Calculated properties

When AgBaSeF (P4/nmm) is calculated with HSE06 hybrid DFT (remark: without LO-TO splitting), the top zone-centre optical mode is 262 cm⁻¹. When w-BN (+2.25% shear, axes [1-100] and [11-20]) is calculated with optPBE-vdW (remark: without LO-TO splitting), the top zone-centre optical mode is 1114 cm⁻¹. When unstrained BN (hexagonal layered (h-BN), P63/mmc) is measured, the highest zone-centre phonon is 1365 cm⁻¹ (powder, Raman spectroscopy). We ran MACE-MPA-0 (machine-learned potential) on Hg3MgS4 (P3m1) (+6.75% shear, axes [1-100] and [0001]) (remark: without LO-TO splitting) and found that its top zone-centre optical mode is 307 cm⁻¹. When Ba2GdSbO6 (Fm-3m) is calculated with r2SCAN meta-GGA (remark: without LO-TO splitting), the top zone-centre optical mode is 761 cm⁻¹. When B2Al4N5As (P3m1) is calculated with r2SCAN meta-GGA (remark: without LO-TO splitting), the top zone-centre optical mode is 1118 cm⁻¹. We ran HSE06 hybrid DFT on Mo2IrSi3 (P4/mmm) (+1% biaxial strain in the (110) plane) (remark: without LO-TO splitting) and found that its top zone-centre optical mode is 375 cm⁻¹. When InZn3YO6 (R3m) is calculated with DFT (PBEsol) (remark: without LO-TO splitting), the top zone-centre optical mode is 696 cm⁻¹. When Mg3Cd4Se2Te5 (R3m) (at the lattice parameters of Hg4Mg3Se2Te5) is calculated with PET-MAD-S 1.6+D3(BJ) (machine-learned potential) (remark: without LO-TO splitting), the top zone-centre optical mode is 306 cm⁻¹. We ran PET-OMAD-S (machine-learned potential) on epsilon-Ti2N (P42/mnm) (remark: without LO-TO splitting) and found that its top zone-centre optical mode is 633 cm⁻¹. We ran r2SCAN meta-GGA on Al4In4NAs7 (R3m) (under 3 GPa pressure) (remark: without LO-TO splitting) and found that its top zone-centre optical mode is 722 cm⁻¹. When PtZr2S4Se2 (P3m1) is calculated with r2SCAN+D3(BJ) (remark: without LO-TO splitting), the top zone-centre optical mode is 347 cm⁻¹. We ran PET-OMAD-S (machine-learned potential) on Ag2TlNaTe2 (P-3m1) (remark: without LO-TO splitting) and found that its top zone-centre optical mode is 150 cm⁻¹.